Calculated properties

| crystal | space group | system | measured | method | atomic volume [Å³/atom] |
|---|---|---|---|---|---|
| TiO2 | P42nm | - | TiO2 (P42/mnm): volume 10.41 Å³/atom (diffraction) | MACE-MPA-0 (machine-learned potential) | 11 |
| dipalladium silicide (Pd$_{2}$Si) | P6$_{3}$/mmc | under 20 GPa | Pd2Si (P-62m) at ambient pressure: volume 13.94 Å³/atom (diffraction) | r2SCAN meta-GGA | 13 |
| Ag5 In3 Sb4 | Pmm2 | +1.6% equibiaxial strain in (001) | - | MACE-MPA-0 (machine-learned potential) | 25 |
| GaP | R-3m | - | GaP (F-43m): volume 20.24 Å³/atom (diffraction) | MACE-MPA-0 (machine-learned potential) | 21 |
| F2 Fe1 O2 Sb1 | C2/c | +1% equibiaxial strain in (100) | unstrained F2 Fe1 O2 Sb1 (C2/c): volume 13.15 Å³/atom (293 K, diffraction) | r2SCAN meta-GGA | 13 |
| Mg1 O8 Ti4 | R$\bar{3}$m | - | - | DFT (PBEsol) | 11 |
| Mo2 Nb1 Se8 W1 | Pmm2 | +0.8% equibiaxial strain in (010) | - | GFN1-xTB (tight binding) | 19 |
| In1 La1 Li2 | Fm$\bar{3}$m | under 0.5 GPa | - | PET-OMat-S (machine-learned potential) | 22 |
| Ru1 Ta1 | P4/mmm | [100] axis strained uniaxially by +3.6% | unstrained Ru1 Ta1 (P4/mmm): volume 15.37 Å³/atom (diffraction) | WC | 16 |
| Co1 Zn3 | P4$_{2}$/mnm | - | - | DFT (PBE) | 16 |
| Cu2InAlO4 | C2/m | -0.5% biaxial strain in the (001) plane | - | RPBE | 13 |
| Sn2LaNbO6 | Fm-3m | - | - | DFT (PBEsol) | 16 |